DFT-r2SCAN predicts that the BaSrCuSi(001) surface [Amm2] has a surface energy γ of 0.33 J/m2.
DFT-HSE06 gives Tl2BeGeTe4 [I-42m] a calculated band gap of 0.79 eV.
DFT-HSE06 gives Mg3TiO2(BO3)2 [P21/m] a calculated band gap of 1.47 eV.
r2SCAN+rVV10 predicts that Pt2HgBi [P-6m2] has a ΔHf of -0.16 eV atom⁻¹.
DFT-r2SCAN predicts that Ta₄Fe₂N [Fd3̄m] has a modulus of elasticity in shear of 134 GPa and a modulus of elasticity of 339 GPa.
DFT-r2SCAN gives Ga₁₅Sn₈TaO₃₂ [P1] a ρ_calc of 5.25 g/cm3, a signed distance to the hull of all other phases (positive above) of 133 meV atom⁻¹ and an atomisation energy per atom of 4.80 eV atom⁻¹.
DFT-r2SCAN predicts that Mg₂CrGa₃ [Cmcm] has a bulk elastic modulus of 70 GPa.
Measurements on Sr2NiMoO6 (I4/m) find an ordered moment of 1.92 μB (for Ni, 2 K, neutron powder diffraction). r2SCAN+U+rVV10 gives double perovskite strontium nickel molybdate [I4/m] a largest atom-resolved magnetic moment of 1.70 μ_B, a Js of 0.00 T and a FM stabilisation energy against the most favourable competing order of -18 meV per magnetic atom.